Relaxed structures from a DFT study of As on Y's site in Y3Al5O12 (Ia-3d)

They can include metastable forms and reference structures, such as a clean host or a free molecule. Learned potentials proposed many of the starting structures, and made any amorphous part.

A periodic cell (Al20AsO48Y11, charge -2), relaxed in r2SCAN with forces of up to 0.12 eV/Å left:
80
Lattice="6.0052 6.0052 -6.0052 6.0052 6.0052 6.0052 6.0052 -6.0052 -6.0052" pbc="T T T"
O 11.513 0.69 -10.342
Al 10.546 0.053 -9.062
O 13.238 2.593 -8.641
O 9.37 1.235 -8.434
Al 12.012 3.032 -7.515
O 8.411 3.356 -7.235
O 7.804 -0.36 -6.636
O 6.633 -4.201 -6.415
O 11.386 1.821 -6.374
O 12.626 4.23 -6.362
Al 9.015 -1.496 -6.029
Al 11.967 0.031 -5.959
Y 9.005 1.505 -6.032
Al 9.024 4.51 -6.037
Y 15.032 4.52 -6.02
Al 6.04 6.019 -5.99
O 6.595 1.779 -5.677
O 7.799 5.636 -5.596
O 10.204 -0.351 -5.385
O 13.835 6.374 -5.403
O 8.396 -2.594 -4.809
O 14.44 2.671 -4.784
O 9.65 3.372 -4.824
Y 6.031 -3.076 -4.486
Al 6 2.985 -4.537
Y 12.028 3.03 -4.508
O 6.377 -0.569 -4.231
O 12.371 0.649 -4.204
O 11.663 5.429 -4.239
O 8.666 1.2 -3.652
O 9.525 7.34 -3.698
O 15.401 4.806 -3.602
O 7.291 3.485 -3.474
O 4.813 2.414 -3.373
O 13.206 8.405 -3.373
Al 10.49 6.06 -3.056
Y 4.51 0.005 -3.009
Al 7.525 -0.002 -3.022
Y 10.516 -0.009 -2.995
Al 3.031 3.021 -2.987
Al 9.065 2.957 -3.035
Y 13.518 6.01 -3.01
O 10.83 2.384 -2.654
O 4.769 -2.387 -2.636
O 13.231 3.631 -2.643
O 8.671 -1.184 -2.39
O 2.647 1.228 -2.433
O 9.532 4.732 -2.417
As 7.519 5.371 -2.36
O 6.402 0.591 -1.803
O 11.64 6.604 -1.804
O 5.496 5.423 -1.725
Al 12.019 3.024 -1.506
Y 6.098 3.057 -1.501
Y 12.008 9.022 -1.517
O 8.461 2.561 -1.253
O 3.603 3.358 -1.211
O 9.632 8.646 -1.211
O 10.241 0.358 -0.653
O 4.258 -0.37 -0.618
O 7.739 6.474 -0.496
O 11.428 4.213 -0.356
Y 8.936 4.5 -0.054
Al 6.03 0.02 -0.017
Al 9.058 1.489 0
Al 11.998 5.988 -0.019
Al 9.03 7.537 0.014
Y 2.991 1.478 0.07
O 5.469 1.804 0.327
O 6.571 4.256 0.441
O 11.403 10.219 0.361
O 10.215 6.373 0.588
O 9.561 2.671 1.198
Al 5.975 3 1.51
O 8.627 4.804 2.408
O 4.791 3.653 2.64
Al 2.987 2.987 2.986
Al 9.001 3.019 2.982
Al 7.506 6.023 3.005
O 6.356 5.389 4.181

A periodic cell (Al20AsO48Y11, charge -1, atomic moments summing to 0.7 μB), relaxed in r2SCAN with forces of up to 0.17 eV/Å left:
80
Lattice="6.0052 6.0052 -6.0052 6.0052 6.0052 6.0052 6.0052 -6.0052 -6.0052" pbc="T T T"
O 11.553 0.663 -10.317
Al 10.541 0.036 -9.066
O 13.242 2.564 -8.628
O 9.381 1.218 -8.424
Al 12.013 3.032 -7.509
O 8.416 3.353 -7.237
O 7.8 -0.364 -6.626
O 6.632 -4.206 -6.409
O 11.402 1.808 -6.376
O 12.62 4.233 -6.359
Al 9.014 -1.502 -6.025
Al 11.981 0.025 -5.974
Y 9.006 1.504 -6.027
Al 9.022 4.504 -6.035
Y 15.028 4.519 -6.02
O 6.605 1.791 -5.657
O 7.794 5.623 -5.568
O 10.219 -0.357 -5.411
O 13.822 6.378 -5.405
O 8.399 -2.601 -4.804
O 14.43 2.652 -4.796
O 9.635 3.373 -4.811
Y 6.045 -3.079 -4.484
Al 6.003 3.006 -4.529
Y 12.028 3.024 -4.506
O 6.374 -0.575 -4.224
O 12.384 0.629 -4.221
O 11.653 5.42 -4.223
O 9.484 7.313 -3.669
O 8.653 1.216 -3.633
O 15.398 4.795 -3.603
O 4.814 2.409 -3.374
O 7.265 3.561 -3.42
O 13.218 8.406 -3.379
Y 4.509 -0.005 -2.999
Al 7.521 -0.001 -3.017
Y 10.518 -0.005 -2.999
Al 3.023 3.009 -2.994
Al 9.052 2.971 -3.029
Y 13.519 6.005 -3.004
Al 10.495 6.062 -3.04
O 4.774 -2.392 -2.636
O 10.816 2.408 -2.646
O 13.235 3.622 -2.639
As 7.518 5.54 -2.525
O 8.671 -1.183 -2.394
O 2.649 1.221 -2.427
O 9.448 4.775 -2.403
O 6.398 0.605 -1.796
O 5.582 5.409 -1.771
O 11.642 6.604 -1.795
Y 6.034 2.999 -1.499
Al 12.021 3.021 -1.501
Y 12.014 9.022 -1.518
O 8.433 2.621 -1.238
O 3.62 3.36 -1.214
O 9.638 8.65 -1.217
O 4.252 -0.371 -0.615
O 10.23 0.373 -0.649
O 7.767 6.422 -0.57
O 11.41 4.215 -0.357
Al 0.029 0.009 0.01
Al 6.021 0.011 -0.004
Al 9.035 1.499 -0.01
Y 8.998 4.5 0.006
Al 12.007 5.996 -0.009
Al 9.028 7.532 -0.006
Y 2.98 1.474 0.074
O 5.45 1.799 0.343
O 6.598 4.241 0.38
O 11.398 10.222 0.357
O 10.215 6.377 0.592
O 9.579 2.655 1.203
Al 5.996 3.011 1.5
O 8.632 4.796 2.394
O 4.8 3.65 2.627
Al 2.992 2.991 2.99
Al 9.008 3.005 2.991
Al 7.509 6.017 3.002
O 6.358 5.393 4.183

A periodic cell (Al20AsO48Y11), relaxed in r2SCAN with forces of up to 0.14 eV/Å left:
80
Lattice="6.0052 6.0052 -6.0052 6.0052 6.0052 6.0052 6.0052 -6.0052 -6.0052" pbc="T T T"
O 11.673 0.62 -10.237
Al 10.553 0.006 -9.033
Al 9.021 2.996 -9.011
O 13.237 2.451 -8.621
O 9.405 1.202 -8.409
Al 12.011 3.017 -7.503
O 8.421 3.36 -7.233
O 7.793 -0.367 -6.615
O 6.62 -4.209 -6.393
O 11.417 1.79 -6.378
O 12.615 4.228 -6.366
Al 9.014 -1.502 -6.019
Y 9.014 1.503 -6.014
Al 9.024 4.5 -6.023
Y 15.024 4.51 -6.01
O 6.614 1.795 -5.641
O 7.8 5.623 -5.477
O 10.239 -0.368 -5.435
O 13.807 6.376 -5.4
O 8.408 -2.621 -4.798
O 14.42 2.634 -4.801
O 9.618 3.377 -4.794
Y 6.034 -3.029 -4.495
Al 6.013 3.022 -4.515
Y 12.018 3.012 -4.507
O 6.379 -0.594 -4.223
O 12.394 0.611 -4.229
O 11.631 5.405 -4.208
O 8.643 1.222 -3.615
O 15.411 4.791 -3.607
O 9.355 7.227 -3.613
O 4.81 2.402 -3.379
O 7.231 3.629 -3.378
O 13.235 8.401 -3.376
Al 8.999 -3.004 -3.005
Y 4.514 -0.002 -3.001
Al 7.514 0.003 -3.009
Y 10.517 0.001 -3.006
Al 3.021 3.002 -3.006
Al 9.005 3.007 -3.017
Al 10.485 6.025 -3.009
Y 13.522 6.004 -3.003
As 7.522 5.939 -2.887
O 4.791 -2.396 -2.636
O 10.794 2.435 -2.638
O 13.242 3.612 -2.64
O 8.654 -1.202 -2.403
O 2.645 1.218 -2.411
O 9.309 4.829 -2.398
O 6.389 0.612 -1.789
O 5.72 5.408 -1.824
O 11.631 6.606 -1.791
Y 6.02 2.987 -1.502
Al 12.021 3.017 -1.505
Y 12.018 9.013 -1.509
O 8.415 2.637 -1.221
O 3.631 3.376 -1.221
O 9.631 8.649 -1.225
O 4.237 -0.368 -0.611
O 10.236 0.376 -0.612
O 7.8 6.385 -0.647
O 11.398 4.221 -0.374
Al 0.028 0.001 0.001
Al 6.011 0.003 0.003
Y 2.989 1.489 0.021
Al 9.017 1.501 -0.006
Y 9.012 4.497 0.018
Al 6.017 6.018 -0.003
Al 12.01 6.006 -0.001
Al 9.021 7.519 -0.021
O 5.413 1.787 0.373
O 6.618 4.226 0.363
O 11.405 10.23 0.359
O 10.216 6.377 0.598
O 9.617 2.628 1.214
Al 6.015 3.007 1.498
O 8.643 4.789 2.391
O 4.793 3.609 2.623
Al 7.516 6.009 2.999
O 6.371 5.4 4.198

A periodic cell (Al40AsO96Y23, charge -2), relaxed in r2SCAN:
160
Lattice="0 0 -12.0104 0 12.0104 0 12.0104 0 0" pbc="T T T"
Al 0.02 0.001 -11.98
Y 9.018 4.5 -11.999
Al 0.004 5.988 -11.998
Al 9.006 7.507 -12.002
Y 9.025 10.514 -11.999
Y 2.976 1.455 -11.916
O 5.447 1.789 -11.664
O 0.597 7.778 -11.665
O 6.615 4.217 -11.643
O 11.384 10.206 -11.64
O 1.782 11.616 -11.602
O 7.807 0.362 -11.411
O 4.231 5.624 -11.432
O 10.221 6.38 -11.396
O 9.568 2.655 -10.797
O 2.39 3.396 -10.799
O 8.415 8.639 -10.785
O 3.651 9.354 -10.82
Y 0.028 2.908 -10.463
Al 5.996 3.003 -10.509
Y 6.021 9.013 -10.516
Al 11.998 8.983 -10.527
O 11.502 0.674 -10.33
O 0.376 5.425 -10.215
O 6.394 6.605 -10.234
O 5.656 11.408 -10.237
O 3.513 1.322 -9.683
O 8.64 4.8 -9.608
O 2.671 7.179 -9.648
O 9.382 10.804 -9.606
O 1.283 9.475 -9.464
O 7.208 2.402 -9.371
O 4.811 3.658 -9.373
O 10.809 8.414 -9.359
Al 4.48 0.038 -9.053
Al 10.535 0.045 -9.046
Al 2.986 2.972 -9.01
Al 9 3.008 -9.007
Al 1.523 5.99 -9
Y 4.525 5.977 -9.014
Al 7.518 6.015 -9.006
Y 10.531 6.005 -8.999
Al 3.06 8.945 -9.032
Al 9.032 9.023 -8.993
Y 7.508 12.009 -9.008
O 4.83 8.351 -8.653
O 1.223 2.594 -8.614
O 10.764 3.612 -8.62
O 7.226 9.612 -8.641
O 9.359 1.229 -8.406
O 2.68 4.816 -8.369
O 8.651 7.226 -8.399
O 3.527 10.715 -8.413
As 1.503 11.367 -8.36
O 5.634 0.597 -7.801
O 6.395 5.409 -7.786
O 0.39 6.589 -7.782
O 11.487 11.417 -7.711
Y 5.991 2.99 -7.512
Al 11.999 3.024 -7.491
Al 6.013 9.003 -7.512
Y 0.094 9.058 -7.49
O 3.632 2.631 -7.205
O 8.385 3.38 -7.211
O 2.451 8.547 -7.244
O 9.597 9.376 -7.204
O 10.223 5.639 -6.602
O 4.244 6.356 -6.585
O 7.789 11.643 -6.61
O 1.723 0.454 -6.478
O 11.365 1.812 -6.352
O 6.619 7.79 -6.374
O 5.419 10.207 -6.373
O 0.59 4.227 -6.336
Y 2.912 10.491 -6.055
Al 3.018 1.519 -5.982
Y 8.994 1.508 -6.011
Y 3.001 4.499 -6.016
Al 9.005 4.509 -6.003
Al 0.007 6.011 -6
Al 6.018 6.001 -6.003
Al 3.03 7.48 -5.988
Y 9.023 7.518 -6.012
Al 9.002 10.514 -6
Al 5.984 11.996 -6.021
Al 11.954 0.023 -5.943
O 6.601 1.777 -5.637
O 5.416 4.213 -5.633
O 11.417 7.789 -5.633
O 0.554 10.247 -5.545
O 4.205 0.351 -5.411
O 7.798 5.643 -5.392
O 1.8 6.366 -5.381
O 10.185 11.655 -5.348
O 2.408 2.656 -4.777
O 9.601 3.381 -4.783
O 3.598 8.635 -4.786
O 8.396 9.376 -4.788
Al 6.009 2.994 -4.505
Y 12.005 3.007 -4.489
Y 5.993 9.014 -4.515
Al 11.986 8.991 -4.478
O 0.335 0.639 -4.178
O 11.637 5.409 -4.207
O 5.64 6.608 -4.215
O 6.365 11.402 -4.224
O 8.622 1.226 -3.602
O 3.378 4.782 -3.596
O 9.376 7.218 -3.606
O 2.615 10.784 -3.586
O 4.794 2.388 -3.378
O 7.217 3.61 -3.373
O 1.205 8.383 -3.364
O 10.771 9.588 -3.354
Y 10.49 0.006 -2.974
Al 3.001 2.989 -2.987
Al 9.001 3.006 -2.996
Y 1.502 5.997 -2.995
Al 4.509 5.996 -3.004
Y 7.508 6.006 -3.004
Al 10.506 6.007 -2.994
Al 2.998 9.002 -3.008
Al 8.998 9.006 -2.998
Al 1.482 12.002 -2.988
Y 4.484 12.002 -3.001
Al 7.498 12.008 -3.013
O 10.784 2.424 -2.622
O 1.211 3.616 -2.626
O 7.218 8.394 -2.641
O 4.793 9.605 -2.636
O 2.629 1.206 -2.423
O 9.37 4.795 -2.394
O 3.378 7.209 -2.407
O 8.62 10.788 -2.406
O 6.375 0.6 -1.798
O 5.645 5.396 -1.793
O 11.637 6.597 -1.78
O 0.325 11.371 -1.814
Y 5.998 2.991 -1.498
Al 12.008 3.014 -1.485
Y 0.004 9.017 -1.497
Al 6.011 9.005 -1.506
O 8.401 2.635 -1.215
O 3.614 3.349 -1.215
O 9.6 8.635 -1.211
O 2.416 9.337 -1.225
O 10.204 0.365 -0.656
O 1.795 5.627 -0.615
O 7.798 6.375 -0.608
O 4.251 11.623 -0.61
O 0.615 1.791 -0.394
O 5.415 7.785 -0.378
O 6.63 10.213 -0.378
O 11.401 4.216 -0.347
Al 6.015 -0.001 -0.006
Al 9.019 1.501 -0.001
Al 3.008 4.487 -0.012
Al 6.015 5.998 -0.003
Y 3.011 7.491 -0.005
Al 3.017 10.492 -0.021

A periodic cell (Al40AsO96Y23, charge -1, atomic moments summing to 0.7 μB), relaxed in r2SCAN:
160
Lattice="0 0 -12.0104 0 12.0104 0 12.0104 0 0" pbc="T T T"
Al 0.019 0.005 -11.992
Y 9.017 4.502 -12.007
Al 0.003 5.996 -12.002
Y 2.976 1.466 -11.93
O 5.436 1.79 -11.658
O 0.608 7.794 -11.654
O 6.611 4.224 -11.646
O 11.384 10.216 -11.648
O 1.781 11.616 -11.576
O 7.803 0.365 -11.408
O 4.224 5.634 -11.424
O 10.222 6.383 -11.401
O 9.578 2.649 -10.799
O 2.389 3.396 -10.802
O 8.414 8.644 -10.793
O 3.626 9.369 -10.81
Y 0.027 2.921 -10.475
Al 5.999 3.008 -10.512
Y 6.017 9.016 -10.519
Al 12.001 9.006 -10.53
O 11.543 0.658 -10.311
O 0.371 5.423 -10.218
O 6.384 6.617 -10.232
O 5.643 11.405 -10.231
O 3.471 1.302 -9.666
O 8.636 4.802 -9.615
O 2.648 7.208 -9.629
O 9.383 10.803 -9.607
O 7.211 2.399 -9.375
O 4.804 3.652 -9.379
O 10.812 8.417 -9.368
O 1.254 9.557 -9.419
Al 10.529 0.041 -9.056
Al 4.484 0.047 -9.049
Y 7.507 0.001 -9.011
Al 2.984 2.984 -9.015
Al 8.999 3.009 -9.012
Al 1.512 5.998 -9.005
Y 4.514 5.988 -9.016
Al 7.514 6.019 -9.011
Y 10.52 5.997 -9.01
Al 3.042 8.966 -9.03
Al 9.024 9.022 -9.006
O 1.222 2.567 -8.615
O 10.766 3.616 -8.627
O 4.809 8.394 -8.648
O 7.228 9.614 -8.64
As 1.502 11.538 -8.524
O 9.37 1.223 -8.404
O 2.667 4.82 -8.38
O 8.65 7.23 -8.405
O 3.439 10.769 -8.405
O 5.631 0.598 -7.801
O 6.386 5.416 -7.792
O 0.38 6.61 -7.787
O 11.573 11.41 -7.764
Y 5.994 3.003 -7.518
Al 11.999 3.03 -7.498
Y 0.034 9.004 -7.497
Al 6.012 9.012 -7.511
O 3.63 2.639 -7.215
O 8.389 3.379 -7.217
O 2.423 8.615 -7.234
O 9.618 9.38 -7.215
O 1.75 0.409 -6.566
O 10.221 5.644 -6.607
O 4.232 6.375 -6.601
O 7.786 11.642 -6.612
O 11.388 1.802 -6.367
O 6.616 7.798 -6.377
O 5.396 10.216 -6.378
O 0.588 4.236 -6.347
Al 11.968 0.021 -5.963
Al 3.013 1.521 -6.006
Y 8.995 1.51 -6.014
Y 3 4.505 -6.018
Al 9.005 4.51 -6.008
Al 0.001 6.01 -5.999
Al 6.011 6.007 -6.008
Al 3.015 7.498 -6.005
Y 9.012 7.513 -6.013
Y 2.972 10.496 -6
Al 9.001 10.513 -6.01
Al 5.99 12.007 -6.02
O 6.599 1.784 -5.642
O 5.408 4.221 -5.638
O 11.411 7.796 -5.639
O 0.581 10.237 -5.614
O 4.199 0.359 -5.416
O 7.795 5.644 -5.4
O 1.793 6.379 -5.397
O 10.203 11.65 -5.39
O 2.395 2.643 -4.794
O 9.607 3.38 -4.792
O 3.603 8.639 -4.794
O 8.397 9.379 -4.796
Al 6.005 3.002 -4.509
Y 12.005 3.012 -4.497
Y 6.003 9.014 -4.51
Al 11.999 9.007 -4.497
O 0.357 0.62 -4.208
O 11.638 5.414 -4.211
O 5.638 6.613 -4.221
O 6.364 11.408 -4.228
O 8.629 1.223 -3.615
O 3.373 4.785 -3.609
O 9.376 7.223 -3.612
O 2.624 10.788 -3.607
O 4.791 2.392 -3.381
O 7.218 3.612 -3.379
O 1.21 8.398 -3.378
O 10.782 9.603 -3.374
Y 4.494 0.002 -2.993
Al 7.5 0.003 -3.017
Y 10.499 0.008 -2.986
Al 3.001 2.993 -2.995
Al 9.003 3.007 -3.003
Y 1.502 6 -2.999
Al 4.506 5.998 -3.011
Y 7.507 6.005 -3.004
Al 10.507 6.013 -2.997
Al 3.002 9 -3.008
Al 9.003 9.01 -3.005
Al 1.491 12.006 -2.996
O 10.79 2.415 -2.633
O 1.212 3.616 -2.635
O 7.219 8.401 -2.642
O 4.793 9.609 -2.642
O 2.632 1.209 -2.422
O 9.373 4.797 -2.4
O 3.375 7.212 -2.413
O 8.627 10.794 -2.414
O 6.378 0.606 -1.8
O 5.64 5.401 -1.796
O 11.64 6.61 -1.784
O 0.336 11.382 -1.819
Y 5.997 2.998 -1.5
Al 12.009 3.015 -1.493
Y 0.003 9.018 -1.504
Al 6.009 9.009 -1.508
O 8.402 2.637 -1.222
O 3.611 3.356 -1.218
O 9.606 8.64 -1.22
O 2.416 9.348 -1.234
O 10.21 0.37 -0.65
O 1.791 5.635 -0.616
O 7.795 6.38 -0.611
O 4.247 11.629 -0.614
O 0.615 1.793 -0.395
O 11.403 4.219 -0.355
O 5.406 7.793 -0.378
O 6.624 10.219 -0.377
Al 6.014 0.003 -0.007
Al 9.014 1.503 -0.006
Al 3.005 4.495 -0.014
Al 6.01 6.005 -0.006
Y 3.008 7.498 -0.01
Al 9.009 7.511 -0.001
Al 3.014 10.499 -0.028
Y 9.02 10.52 -0.001

A periodic cell (Al20AsO48Y11, charge -1, net moment 1 μB), relaxed in HSE06:
80
Lattice="6.0052 6.0052 -6.0052 6.0052 6.0052 6.0052 6.0052 -6.0052 -6.0052" pbc="T T T"
O 11.55 0.67 -10.319
Al 10.539 0.039 -9.07
O 13.234 2.573 -8.632
O 9.378 1.216 -8.423
Al 12.011 3.037 -7.509
O 8.415 3.349 -7.235
O 7.802 -0.361 -6.625
O 6.634 -4.198 -6.403
O 11.406 1.809 -6.375
O 12.62 4.231 -6.353
Al 9.012 -1.504 -6.028
Al 11.981 0.023 -5.971
Y 9.008 1.504 -6.026
Al 9.024 4.505 -6.04
Y 15.031 4.517 -6.021
O 6.607 1.794 -5.661
O 7.801 5.629 -5.577
O 10.215 -0.356 -5.414
O 13.827 6.373 -5.404
O 8.396 -2.607 -4.811
O 14.427 2.654 -4.8
O 9.629 3.372 -4.812
Y 6.04 -3.076 -4.48
Al 6.004 3.006 -4.531
Y 12.025 3.024 -4.508
O 6.37 -0.571 -4.221
O 12.381 0.628 -4.218
O 11.657 5.419 -4.22
O 9.485 7.315 -3.675
O 8.656 1.213 -3.632
O 15.395 4.798 -3.603
O 4.821 2.411 -3.37
O 7.259 3.564 -3.414
O 13.214 8.405 -3.372
Al 8.993 -3.016 -3.018
Y 4.512 -0.005 -2.998
Al 7.521 -0.001 -3.017
Y 10.518 -0.008 -2.996
Al 3.024 3.009 -2.996
Al 9.051 2.969 -3.027
Y 13.52 6.005 -3.004
Al 10.496 6.067 -3.043
O 4.774 -2.391 -2.639
O 10.819 2.412 -2.648
O 13.233 3.621 -2.644
As 7.516 5.526 -2.511
O 8.672 -1.181 -2.394
O 2.654 1.218 -2.433
O 9.442 4.782 -2.405
O 6.395 0.607 -1.799
O 5.586 5.41 -1.777
O 11.645 6.604 -1.797
Y 6.039 2.995 -1.493
Al 12.023 3.023 -1.5
Y 12.01 9.022 -1.517
O 8.437 2.62 -1.233
O 3.622 3.356 -1.213
O 9.635 8.651 -1.216
O 4.252 -0.365 -0.614
O 10.229 0.369 -0.649
O 7.772 6.414 -0.574
O 11.408 4.213 -0.354
Al 0.033 0.013 0.012
Al 6.024 0.01 -0.003
Al 9.036 1.495 -0.008
Y 8.994 4.491 0.01
Al 12.006 5.997 -0.009
Al 9.027 7.532 -0.007
Y 2.986 1.476 0.071
O 5.454 1.801 0.343
O 6.595 4.236 0.381
O 11.401 10.221 0.355
O 10.208 6.37 0.589
O 9.577 2.656 1.201
Al 5.995 3.01 1.505
O 8.636 4.799 2.395
O 4.801 3.65 2.631
Al 9.007 3.004 2.992
Al 7.51 6.017 3.003
O 6.358 5.394 4.181

A periodic cell (Al20AsO48Y11, charge -2), relaxed in HSE06 with forces of up to 0.18 eV/Å left:
80
Lattice="6.0052 6.0052 -6.0052 6.0052 6.0052 6.0052 6.0052 -6.0052 -6.0052" pbc="T T T"
O 11.508 0.697 -10.345
Al 10.547 0.053 -9.066
O 13.231 2.604 -8.645
O 9.368 1.231 -8.433
Al 12.012 3.037 -7.512
O 8.41 3.351 -7.232
O 7.807 -0.355 -6.635
O 6.634 -4.196 -6.411
O 11.389 1.82 -6.374
O 12.626 4.228 -6.355
Al 9.014 -1.498 -6.03
Al 11.97 0.029 -5.962
Y 9.01 1.507 -6.029
Al 9.024 4.508 -6.04
Y 15.034 4.518 -6.021
Al 6.04 6.02 -5.988
O 6.596 1.782 -5.68
O 7.804 5.641 -5.609
O 10.203 -0.35 -5.389
O 13.837 6.369 -5.402
O 8.395 -2.598 -4.814
O 14.439 2.673 -4.787
O 9.647 3.371 -4.824
Y 6.029 -3.072 -4.487
Al 6.003 2.985 -4.536
Y 12.024 3.026 -4.511
O 6.374 -0.564 -4.228
O 12.368 0.647 -4.204
O 11.666 5.43 -4.236
O 8.67 1.198 -3.651
O 9.527 7.343 -3.703
O 15.397 4.809 -3.602
O 7.284 3.489 -3.464
O 4.819 2.414 -3.369
O 13.203 8.403 -3.367
Al 10.488 6.063 -3.058
Al 8.989 -3.02 -3.02
Y 4.513 0.005 -3.008
Al 7.526 -0.002 -3.021
Y 10.518 -0.009 -2.995
Al 3.033 3.02 -2.989
Al 9.062 2.958 -3.033
Y 13.52 6.01 -3.009
O 10.832 2.387 -2.654
O 4.771 -2.388 -2.639
O 13.229 3.63 -2.649
O 8.675 -1.179 -2.389
O 2.65 1.224 -2.439
O 9.526 4.737 -2.415
As 7.516 5.372 -2.361
O 6.4 0.59 -1.805
O 11.643 6.602 -1.809
O 5.5 5.42 -1.731
Al 12.022 3.025 -1.507
Y 6.104 3.056 -1.494
Y 12.006 9.022 -1.517
O 8.462 2.562 -1.248
O 3.602 3.356 -1.21
O 9.631 8.649 -1.21
O 10.237 0.356 -0.651
O 4.255 -0.366 -0.617
O 7.748 6.465 -0.498
O 11.428 4.211 -0.355
Y 8.928 4.493 -0.05
Al 6.03 0.019 -0.016
Al 9.055 1.487 0.002
Al 11.997 5.989 -0.02
Al 9.029 7.538 0.014
Y 2.997 1.483 0.067
O 5.471 1.806 0.328
O 6.569 4.251 0.44
O 11.405 10.215 0.358
O 10.21 6.369 0.586
O 9.56 2.671 1.197
Al 5.974 3 1.514
O 8.632 4.805 2.411
O 4.793 3.652 2.645
Al 9 3.016 2.983
Al 7.505 6.021 3.002
O 6.357 5.388 4.179

A periodic cell (Al20AsO48Y11, charge -1, net moment 1 μB), relaxed in DD-RSH-CAM with forces of up to 0.11 eV/Å left:
80
Lattice="6.0052 6.0052 -6.0052 6.0052 6.0052 6.0052 6.0052 -6.0052 -6.0052" pbc="T T T"
O 11.53 0.663 -10.331
Al 10.539 0.036 -9.073
O 13.235 2.615 -8.635
O 9.377 1.211 -8.436
Al 12.012 3.043 -7.509
O 8.432 3.344 -7.234
O 7.804 -0.359 -6.612
O 6.619 -4.196 -6.401
O 11.424 1.811 -6.374
O 12.604 4.231 -6.348
Al 9.011 -1.505 -6.029
Al 11.981 0.021 -5.971
Y 9.007 1.502 -6.028
Al 9.024 4.505 -6.047
Y 15.031 4.516 -6.021
O 6.594 1.8 -5.659
O 7.801 5.631 -5.619
O 10.214 -0.355 -5.433
O 13.828 6.369 -5.417
O 8.411 -2.609 -4.814
O 14.44 2.653 -4.806
O 9.611 3.372 -4.815
Y 6.041 -3.087 -4.48
Al 6.008 3.009 -4.526
Y 12.026 3.025 -4.506
O 6.368 -0.549 -4.217
O 12.378 0.614 -4.219
O 11.658 5.432 -4.216
O 9.505 7.327 -3.668
O 8.659 1.214 -3.618
O 15.392 4.799 -3.589
O 4.823 2.426 -3.367
O 7.253 3.557 -3.395
O 13.212 8.418 -3.369
Al 8.996 -3.012 -3.019
Y 4.51 -0.006 -2.997
Al 7.521 0.003 -3.015
Y 10.518 -0.008 -2.996
Al 3.023 3.007 -2.998
Al 9.049 2.969 -3.025
Y 13.52 6.002 -3.002
Al 10.497 6.069 -3.041
O 4.775 -2.405 -2.643
O 10.819 2.431 -2.649
O 13.231 3.607 -2.646
O 2.655 1.214 -2.454
As 7.516 5.504 -2.485
O 8.677 -1.173 -2.406
O 9.424 4.794 -2.416
O 6.392 0.593 -1.798
O 5.603 5.422 -1.787
O 11.648 6.59 -1.797
Y 6.032 2.983 -1.488
Al 12.024 3.025 -1.499
Y 12.011 9.022 -1.515
O 8.451 2.623 -1.227
O 3.607 3.352 -1.211
O 9.621 8.653 -1.213
O 4.252 -0.362 -0.6
O 10.223 0.364 -0.644
O 7.778 6.396 -0.569
O 11.423 4.212 -0.351
Al 0.03 0.013 0.009
Al 6.024 0.009 0.001
Al 9.035 1.491 -0.01
Y 9.001 4.487 0.023
Al 12.007 5.998 -0.007
Al 9.023 7.527 -0.01
Y 2.985 1.474 0.08
O 5.471 1.802 0.347
O 6.581 4.231 0.378
O 11.415 10.218 0.353
O 10.205 6.368 0.574
O 9.56 2.652 1.2
Al 5.997 3.011 1.508
O 8.638 4.797 2.408
O 4.809 3.646 2.635
Al 9.007 2.999 2.993
Al 7.51 6.015 2.999
O 6.354 5.407 4.173

A periodic cell (Al20AsO48Y11, charge -2), relaxed in DD-RSH-CAM with forces of up to 0.12 eV/Å left:
80
Lattice="6.0052 6.0052 -6.0052 6.0052 6.0052 6.0052 6.0052 -6.0052 -6.0052" pbc="T T T"
O 11.503 0.682 -10.346
Al 10.543 0.052 -9.065
O 13.232 2.631 -8.647
O 9.364 1.228 -8.447
Al 12.013 3.04 -7.513
O 8.426 3.348 -7.231
O 7.81 -0.351 -6.621
O 6.619 -4.193 -6.409
O 11.405 1.824 -6.374
O 12.61 4.228 -6.352
Al 9.013 -1.498 -6.031
Al 11.967 0.03 -5.959
Y 9.011 1.51 -6.028
Al 9.023 4.509 -6.043
Y 15.035 4.516 -6.024
O 6.582 1.786 -5.684
O 7.805 5.644 -5.634
O 10.199 -0.345 -5.407
O 13.842 6.363 -5.417
O 8.41 -2.6 -4.816
O 14.452 2.676 -4.792
O 9.631 3.37 -4.828
Y 6.029 -3.08 -4.486
Al 6.003 2.983 -4.536
Y 12.022 3.025 -4.515
O 6.371 -0.546 -4.225
O 12.365 0.633 -4.201
O 11.671 5.443 -4.231
O 9.533 7.344 -3.688
O 8.673 1.195 -3.637
O 15.394 4.81 -3.588
O 7.28 3.47 -3.458
O 4.821 2.428 -3.365
O 13.199 8.418 -3.363
Al 10.492 6.062 -3.056
Al 8.991 -3.017 -3.021
Y 4.514 0.003 -3.007
Al 7.525 -0.001 -3.02
Y 10.518 -0.011 -2.995
Al 3.033 3.018 -2.989
Al 9.064 2.956 -3.034
Y 13.521 6.01 -3.008
O 10.835 2.405 -2.659
O 13.224 3.616 -2.654
O 4.773 -2.403 -2.642
O 2.654 1.22 -2.458
O 8.679 -1.171 -2.403
O 9.519 4.743 -2.429
As 7.518 5.363 -2.35
O 6.397 0.576 -1.805
O 11.647 6.588 -1.809
O 5.51 5.435 -1.738
Al 12.022 3.026 -1.506
Y 6.105 3.052 -1.49
Y 12.005 9.026 -1.517
O 8.477 2.562 -1.246
O 3.584 3.352 -1.208
O 9.616 8.649 -1.207
O 4.252 -0.362 -0.601
O 10.233 0.352 -0.643
O 7.75 6.457 -0.482
O 11.446 4.208 -0.35
Al 0.035 0.016 0.014
Al 6.03 0.019 -0.014
Al 9.056 1.485 0.001
Y 8.927 4.489 -0.048
Al 11.997 5.989 -0.018
Al 9.027 7.536 0.015
Y 2.996 1.484 0.076
O 5.486 1.808 0.328
O 6.554 4.249 0.439
O 11.419 10.212 0.357
O 10.206 6.365 0.572
O 9.544 2.672 1.194
Al 5.975 3.001 1.515
O 8.634 4.808 2.424
O 4.798 3.645 2.648
Al 9 3.015 2.984
Al 7.505 6.021 3.002
O 6.351 5.403 4.172
